Calculated properties

compound, space group, system, method, longitudinal speed of sound [km/s], transverse speed of sound [km/s], Debye temperature [K], lab value
rock-salt SmTe, -, 4f electrons treated as valence, revPBE, 3.07, 1.86, 181, "Debye temperature = 151 K (NaCl type, 298 K, diffraction, X-ray Debye-Waller factors)"
α-Ti, P6_3/mmc, -, rev-vdW-DF2, 6.17, 3.15, 409, "longitudinal speed of sound = 6100 m/s (298 K), transverse speed of sound = 3182 m/s (293 K), Debye temperature = 420 K (low-temperature value)"
YNi2B2C, I4/mmm, -, revPBE+D3, 6.92, 3.56, 536, "Debye temperature = 489 K (calorimetric, specific heat)"
cubic pyrochlore Re2Cd2O7, -, -, revPBE, 5.49, 2.95, 419, Debye temperature = 458 K